Simulation summary

## HfSiC2 (space group P63mc, #186)
SevenNet-l3i5 (machine-learned potential) results
formation energy from the elements: 0.0 eV atom⁻¹

## PtCuAl (space group F-43m)
DFT (PBEsol) results
formation energy from the elements: -0.3 eV atom⁻¹

## Sn3Ge8C (space group Pm, #6)
revTPSS results
formation energy from the elements: 0.2 eV atom⁻¹

## beta-HGaO2
MACE-MPA-0 (machine-learned potential) results
formation energy from the elements: -1.7 eV atom⁻¹
experiment: HGaO2 (Pnma): formation enthalpy = -705.1 kJ/mol (powder, from solubility measurements and heat-capacity entropy)